DFT results

At the HSE06 hybrid DFT level, ZrSn2 (I4/mcm) (on the lattice of NbSn2) shows a computed band gap of 0.0 eV.
At the vdW-DF level, Al2Tl2SSe3 (P3m1) (remark: doubtful: it includes the strain energy of another functional's geometry) shows a formation energy of -0.8 eV per atom.
At the HSE06 hybrid DFT level, In3Ga2P4As (Imm2) (-0.5% biaxial strain in the (001) plane) shows a volume of 24 Å³ per atom.
At the DFT-LDA level, CaCAs2 (R-3m) shows a formation energy of 0.3 eV per atom.
According to GGA-PBEsol, MgLaPd2 (R-3m) has a density of states within about 0.2 eV of the Fermi level of 0.476 states/eV per atom, a mean Fermi velocity of 5.073 10⁵ m/s, a shear modulus (Hill average) of 29.94 GPa, a Young's modulus (Hill average) of 79.42 GPa, an elastic constant C11 of 121.0 GPa and an elastic constant C12 of 56.17 GPa.
According to DFT-LDA, zinc blende mercury telluride (+3% uniaxial strain along [111]) has a volume of 34 Å³ per atom. When unstrained HgTe (F-43m) is measured, the volume is 33.85 Å³/atom (diffraction).
According to PET-OMat-S (machine-learned potential), Zn5AgSi (P4/mmm) has an elastic constant C44 of 24.10 GPa, a Poisson's ratio (Hill average) of 0.369, a longitudinal speed of sound in a polycrystal of 3.878 km/s, a transverse speed of sound in a polycrystal of 1.768 km/s and an elastic Debye temperature of 233.9 K.
At the r2SCAN meta-GGA level, Mn2C (I4/mcm) shows a density of states within about 0.2 eV of the Fermi level of 0.578 states/eV per atom, a spin polarisation near the Fermi level of 17.83 % and a largest spin moment on one atom of 2.649 μB.
At the GGA-PBEsol level, NaAl2S3I (Cm) shows a bulk modulus of 26 GPa.
At the DFT-LDA level, rock salt strontium oxide shows a mean electronic relative permittivity of 3.872, a long-wavelength refractive index (mean over directions) of 1.968 and a birefringence (extraordinary less ordinary index) of 0.000. When it is measured, the electronic permittivity is 3.5 and the refractive index is 1.87 (at 589.3 nm, 293 K).
At the HISS level, Ag2CoSnS4 (I-42m) (-0.8% biaxial strain in the (100) plane) shows a net magnetic moment of 0.0 μB per atom.
According to GGA-PBEsol, In8P4As3Sb (P3m1) has a volume of 28 Å³ per atom.